First-principles data

compound & measured & method & wavenumber of the lowest-lying optical phonon at the Brillouin zone centre (negative if imaginary) [1/cm] & orientationally averaged electronic relative permittivity εr,∞ & polarization-averaged long-wavelength refractive index & birefringence (ne − no) \\
\hline
NiAs-type beryllium selenide & BeSe (F-43m): electronic permittivity = 6.1 & LDA & -176.5 & 11.90 & 3.450 & 0.191 \\